Q: What does r2SCAN give for SrTa2O6 (strontium tantalum oxide) (Pnma)?
A: The atomic volume is 13.2 Å³/atom.
Measurements on it find a volume of 13.12 Å³/atom (diffraction).

Q: What does LDA give for L12 PtFe3 (Pm-3m)?
A: The atomic volume is 11.3 Å³/atom.
In the lab, it shows a volume of 12.97 Å³/atom (diffraction).

Q: What does PBE0 give for dolerophanite (Cu2O5S)?
A: The atomic volume is 12.2 Å³/atom.
When Cu2O5S (C2/m) is measured, the volume is 11.94 Å³/atom (diffraction).

Task: estimate the r2SCAN+D4 result for Rb2ZrF6 (P-3m1).
Answer: atomic volume 17.0 Å³/atom
As measured, it has a volume of 17.60 Å³/atom (diffraction).

Q: What does PBE0 give for Pb2VO8Se2Cl (P2_1)?
A: The atomic volume is 16.3 Å³/atom.
When it is measured, the volume is 15.75 Å³/atom (293 K, diffraction).

Q: What does rev-vdW-DF2 give for scheelite-type MoCaO4?
A: The atomic volume is 13.0 Å³/atom.
Measurements on MoCaO4 (I41/a) find a volume of 12.99 Å³/atom (298 K, diffraction).

Task: estimate the r2SCAN+rVV10 result for triclinic Mo2Ag2O7.
Answer: atomic volume 12.9 Å³/atom
As measured, Mo2Ag2O7 (P-1) has a volume of 13.37 Å³/atom (diffraction).

Q: What does LAK give for KBO2 (R-3c)?
A: The atomic volume is 13.9 Å³/atom.
Experiment gives KBO2 (R-3c) a volume of 14.37 Å³/atom (diffraction).

Q: What does r2SCAN+rVV10 give for Cs2MgSn3Se8 (cesium magnesium tin selenide) (P2_12_12_1)?
A: The atomic volume is 33.2 Å³/atom.
Measurements on it find a volume of 33.29 Å³/atom (293 K, diffraction).

Task: estimate the r2SCAN+D4 result for In2Na2GeSe6 (Cc).
Answer: atomic volume 28.7 Å³/atom
As measured, In2Na2GeSe6 (Cc) has a volume of 28.33 Å³/atom (293 K, diffraction).

Task: estimate the revPBE+D3 result for ErBiW2O9 (erbium bismuth tungsten oxide) (Pnma).
Answer: atomic volume 13.8 Å³/atom
In the lab, it shows a volume of 13.79 Å³/atom (293 K, diffraction).

Task: estimate the vdW-DF-cx result for omeiite (OsAs2).
Answer: atomic volume 16.9 Å³/atom
As measured, it has a volume of 16.66 Å³/atom (298 K, diffraction).

Task: estimate the vdW-DF2 result for Mn2ZnAs2 (manganese zinc arsenide) (P-3m1) (remark: it relaxed far from the starting structure).
Answer: atomic volume 27.7 Å³/atom
Measurements on Mn2ZnAs2 (P-3m1) find a volume of 19.13 Å³/atom (diffraction).

Q: What does revPBE+D3 give for zinc-blende InP (F-43m)?
A: The atomic volume is 25.3 Å³/atom.
As measured, InP (F-43m) has a volume of 25.41 Å³/atom (diffraction).

Q: What does RPBE give for SrGa2S4 (strontium gallium sulfide) (Fddd)?
A: The atomic volume is 25.6 Å³/atom.

Q: What does PET-MAD (a learned potential that was trained on r2SCAN), at its own relaxed structure and not DFT's give for wurtzite GaN?
A: The atomic volume is 11.4 Å³/atom.
Measurements on it find a volume of 11.52 Å³/atom (diffraction).